DFT results

- 2H-aluminium nitride: PET-OMAD-S (machine-learned potential) C<sub>44</sub> 104.1 GPa; vs observed: C44 = 120 GPa (wurtzite, 300 K)
- hexagonal-diamond Ge in P63/mmc: GGA-PBE (remark: doubtful) C<sub>44</sub> 36.21 GPa, VRH Poisson's ratio 0.208, empirically estimated Vickers hardness 6.463 GPa, longitudinal sound velocity v<sub>l</sub> (polycrystalline) 4.793 km s⁻¹, transverse wave speed c<sub>T</sub> in a polycrystalline solid 2.911 km s⁻¹, Debye temperature from elastic constants 332.5 K; vs observed: Ge (Fd-3m): Poisson's ratio = 0.279, microindentation hardness = 800 kgf/mm² (single crystal), longitudinal speed of sound = 5.32 km/s, transverse speed of sound = 3.1 km/s (293 K), Debye temperature = 362 K (value at 0 K)
- ordered InP<sub>0.2</sub>As<sub>0.8</sub> in I-4, tetragonal: GFN1-xTB (tight binding) C<sub>44</sub> 21.33 GPa, VRH Poisson's ratio 0.369, empirically estimated Vickers hardness 2.394 GPa, longitudinal sound velocity v<sub>l</sub> (polycrystalline) 3.760 km s⁻¹, transverse wave speed c<sub>T</sub> in a polycrystalline solid 1.711 km s⁻¹, Debye temperature from elastic constants 189.7 K
- Fe<sub>2</sub>Co<sub>2</sub>Pd in R3m, rhombohedral: EAM (force field) C<sub>44</sub> 44.72 GPa, VRH Poisson's ratio 0.352, longitudinal sound velocity v<sub>l</sub> (polycrystalline) 4.858 km s⁻¹, transverse wave speed c<sub>T</sub> in a polycrystalline solid 2.321 km s⁻¹, Debye temperature from elastic constants 337.0 K
- InAlO3 in R3c: MACE-MPA-0 (machine-learned potential) C<sub>44</sub> 84.41 GPa
- InGa<sub>2</sub>N<sub>3</sub> in P6<sub>3</sub>mc, hexagonal: SevenNet-l3i5+D3(BJ) (machine-learned potential) C<sub>44</sub> 59.99 GPa, VRH Poisson's ratio 0.300, empirically estimated Vickers hardness 10.81 GPa, longitudinal sound velocity v<sub>l</sub> (polycrystalline) 6.278 km s⁻¹, transverse wave speed c<sub>T</sub> in a polycrystalline solid 3.354 km s⁻¹, Debye temperature from elastic constants 475.8 K
- Ti<sub>5</sub>V<sub>2</sub>C<sub>2</sub>N<sub>5</sub> in R3m, rhombohedral: PET-OMAD-S (machine-learned potential) C<sub>44</sub> 195.3 GPa, VRH Poisson's ratio 0.247, longitudinal sound velocity v<sub>l</sub> (polycrystalline) 9.408 km s⁻¹, transverse wave speed c<sub>T</sub> in a polycrystalline solid 5.450 km s⁻¹, Debye temperature from elastic constants 860.2 K
- BaSnO<sub>2</sub>S in P4/mmm, tetragonal: MACE-MPA-0 (machine-learned potential) C<sub>44</sub> 34.32 GPa, VRH Poisson's ratio 0.227, longitudinal sound velocity v<sub>l</sub> (polycrystalline) 4.862 km s⁻¹, transverse wave speed c<sub>T</sub> in a polycrystalline solid 2.889 km s⁻¹, Debye temperature from elastic constants 359.7 K
- rock-salt hafnium(III) nitride: GGA-PBE C<sub>44</sub> 116.4 GPa, VRH Poisson's ratio 0.259, longitudinal sound velocity v<sub>l</sub> (polycrystalline) 5.915 km s⁻¹, transverse wave speed c<sub>T</sub> in a polycrystalline solid 3.372 km s⁻¹, Debye temperature from elastic constants 492.1 K; vs observed: C44 = 150 GPa (295 K, neutron scattering), Poisson's ratio = 0.25 (cubic), Debye temperature = 291 K (NaCl type, 298 K, diffraction, X-ray Debye-Waller factors)
- fcc gold: MS2 C<sub>44</sub> 36.86 GPa, VRH Poisson's ratio 0.435, longitudinal sound velocity v<sub>l</sub> (polycrystalline) 3.316 km s⁻¹, transverse wave speed c<sub>T</sub> in a polycrystalline solid 1.127 km s⁻¹, Debye temperature from elastic constants 148.7 K; vs observed: C44 = 43.6 GPa (fcc, single crystal), Poisson's ratio = 0.42 (fcc, as drawn), longitudinal speed of sound = 3240 m/s (293 K, hard drawn), transverse speed of sound = 1200 m/s (293 K, hard-drawn), Debye temperature = 165 K (fcc)
- CoVN<sub>2</sub> in R-3m, rhombohedral: MACE-MPA-0 (machine-learned potential) C<sub>44</sub> 59.36 GPa, VRH Poisson's ratio 0.404, longitudinal sound velocity v<sub>l</sub> (polycrystalline) 5.984 km s⁻¹, transverse wave speed c<sub>T</sub> in a polycrystalline solid 2.399 km s⁻¹, Debye temperature from elastic constants 400.4 K
- Pt<sub>4</sub>NiAl<sub>3</sub> in P3m1, trigonal: MACE-MPA-0 (machine-learned potential) C<sub>44</sub> 60.89 GPa
- Ca<sub>3</sub>O<sub>2</sub>Se in P-3m1, trigonal: SevenNet-0 (machine-learned potential) C<sub>44</sub> 47.81 GPa, VRH Poisson's ratio 0.263, longitudinal sound velocity v<sub>l</sub> (polycrystalline) 5.724 km s⁻¹, transverse wave speed c<sub>T</sub> in a polycrystalline solid 3.246 km s⁻¹, Debye temperature from elastic constants 411.1 K
- In<sub>3</sub>GaSe<sub>3</sub>S in P3m1, trigonal: MACE-MPA-0+D3(BJ) (machine-learned potential) C<sub>44</sub> 13.13 GPa
- ordered Ga<sub>0.5</sub>Al<sub>0.5</sub>N in R3m, rhombohedral: PET-OMat-S (machine-learned potential) C<sub>44</sub> 98.58 GPa, VRH Poisson's ratio 0.237, empirically estimated Vickers hardness 17.35 GPa, longitudinal sound velocity v<sub>l</sub> (polycrystalline) 8.486 km s⁻¹, transverse wave speed c<sub>T</sub> in a polycrystalline solid 4.984 km s⁻¹, Debye temperature from elastic constants 735.2 K
- MnPtNi<sub>6</sub> in P4/mmm, tetragonal: PET-OMat-S (machine-learned potential) C<sub>44</sub> 116.5 GPa
- simple cubic elemental tin: GGA-PBEsol C<sub>44</sub> 2.26 GPa, VRH Poisson's ratio 0.386; vs observed: Sn (tetragonal, I41/amd): Poisson's ratio = 0.33 (298 K)
- LaFe3Si2 in P6/mmm: PET-OMat-S (machine-learned potential) (remark: not the ground state) C<sub>44</sub> 86.17 GPa, VRH Poisson's ratio 0.290, longitudinal sound velocity v<sub>l</sub> (polycrystalline) 5.358 km s⁻¹, transverse wave speed c<sub>T</sub> in a polycrystalline solid 2.916 km s⁻¹, Debye temperature from elastic constants 394.3 K
- BaCdBiF in P4/nmm, tetragonal: PET-MAD-S 1.6 (machine-learned potential) (remark: doubtful: the cell is unstable against strain in DFT) C<sub>44</sub> 20.22 GPa
- WRu<sub>3</sub> in Pm-3m, cubic, using the NbRu<sub>3</sub> cell parameters: GGA-PBE C<sub>44</sub> 208.3 GPa, VRH Poisson's ratio 0.266, longitudinal sound velocity v<sub>l</sub> (polycrystalline) 5.985 km s⁻¹, transverse wave speed c<sub>T</sub> in a polycrystalline solid 3.379 km s⁻¹, Debye temperature from elastic constants 455.6 K
- LiBaBi in P-6m2: MACE-MPA-0 (machine-learned potential) C<sub>44</sub> 8.49 GPa, VRH Poisson's ratio 0.269, longitudinal sound velocity v<sub>l</sub> (polycrystalline) 2.704 km s⁻¹, transverse wave speed c<sub>T</sub> in a polycrystalline solid 1.521 km s⁻¹, Debye temperature from elastic constants 154.6 K
- zinc-blende tungsten monocarbide: GGA-PBE C<sub>44</sub> 22.39 GPa, VRH Poisson's ratio 0.444, longitudinal sound velocity v<sub>l</sub> (polycrystalline) 4.913 km s⁻¹, transverse wave speed c<sub>T</sub> in a polycrystalline solid 1.554 km s⁻¹, Debye temperature from elastic constants 224.4 K; vs observed: WC (P-6m2): longitudinal speed of sound = 6655 m/s, transverse speed of sound = 4.4 km/s (ceramic, 98.5% dense, sound velocity measurement), Debye temperature = 621 K (calorimetric, per gram-atom basis, average or preferred value, low-temperature heat capacity); WC (hexagonal, P-6m2): Poisson's ratio = 0.22
- cubic Ag2O in Pn-3m: GGA-PBEsol C<sub>44</sub> -2.13 GPa
- potassium tetrafluorochlorate(III) in I4/mcm, tetragonal: PET-MAD-S 1.6 (machine-learned potential) C<sub>44</sub> 9.94 GPa, VRH Poisson's ratio 0.330, longitudinal sound velocity v<sub>l</sub> (polycrystalline) 3.682 km s⁻¹, transverse wave speed c<sub>T</sub> in a polycrystalline solid 1.854 km s⁻¹, Debye temperature from elastic constants 242.0 K